According to GGA-PBE, LiIO3 (No. 173) has a density of 4.29 g/cm³, an energy above competing phases of 14 meV/atom and a cohesive energy of 3.38 eV/atom. Measurements on it find a density of 4.49 g/cm³ (hexagonal, 298 K, X-ray density).
At the r²SCAN+rVV10 level, U3CaSb2Te3 (No. 193) shows a computed band gap of 0.0 eV.
At the HSE level, omeiite (OsAs2) shows a computed band gap of 1.3 eV. In the lab, it shows a band gap of 0.9 eV (powder, 300 K, optical reflectance).
According to r²SCAN, BaAgF6 (No. 12) has a computed least direct gap of 0.56 eV.
At the r²SCAN level, Pb3Lu (No. 221) shows a formation energy of -0.2 eV per atom.
At the r²SCAN level, TcLiGe4 (No. 140) (spin polarization neglected) shows a volume of 17 Å³ per atom.
At the r²SCAN+U level, MnO (No. 63) shows a volume of 13 Å³ per atom. As measured, MnO (Fm-3m) has a volume of 10.96 Å³/atom (diffraction).
At the GGA-PBE level, BiInAu2La2 (No. 122) shows a net magnetic moment of 0.0 μB per atom.
According to r²SCAN+rVV10, HgTeS3 (No. 62) has a net magnetic moment of 0.0 μB per atom.
At the GGA-PBE level, BiInAu2Y2 (No. 122) shows a formation energy of -0.8 eV per atom.
According to GGA-PBE, Cs2AgNbSe4 (Fddd) has a volume of 37 Å³ per atom. In the lab, Cs2AgNbSe4 (Fddd) shows a volume of 34.89 Å³/atom (diffraction).
According to r²SCAN, body-centered tetragonal In has a formation energy of 0.0 eV per atom.
At the r²SCAN level, CrZnKO3 (No. 160) (remark: the magnetic order is undecided) shows a largest atomic moment of 2.50 μB, a magnetisation of 0.00 T and a lead of parallel spins over the best other order of 0.0 meV per magnetic atom.
According to r²SCAN, OsLaN3 (No. 167) has a net magnetic moment of 0.0 μB per atom.
At the r²SCAN level, Ti3MgC (No. 221) shows a formation energy of -0.4 eV per atom.
At the HSE level, Hf3Al5O9N3 (No. 199) shows a computed band gap of 2.7 eV.
According to r²SCAN, OsFeCl8 (No. 15) has a volume of 25 Å³ per atom.
According to r²SCAN+rVV10, Mo3SeS3 (No. 148) has a density of 5.74 g/cm³, an energy above competing phases of 46 meV/atom, a cohesive energy of 5.03 eV/atom and a states at Fermi level of 0.58 per eV per atom.
According to r²SCAN, WTiN2 (No. 194) has a density of 11.01 g/cm³, a cohesive energy of 6.53 eV/atom and a states at Fermi level of 0.509 per eV per atom.
According to r²SCAN+rVV10, Mg8O8S3 (No. 81) has a volume of 12 Å³ per atom.
According to r²SCAN+U, MoK3F6 (No. 225) has a density of 2.96 g/cm³. In experiments on it, the density is 3.23 g/cm³ ((NH4)3FeF6 type).
According to r²SCAN+D4, LuOHCl2 (No. 12) has a volume of 22 Å³ per atom.
At the r²SCAN level, AlKS2 (No. 19) shows a density of 2.15 g/cm³, an energy above competing phases of 68 meV/atom and a cohesive energy of 4.05 eV/atom.
According to r²SCAN+rVV10, CoCl2 (Imma) has a largest atomic moment of 2.60 μB, a magnetisation of 0.57 T and a lead of parallel spins over the best other order of 7 meV per magnetic atom. Measurements on CoCl2 (rhombohedral, R-3m) find an ordered moment of 3.1 μB (for Co, neutron diffraction).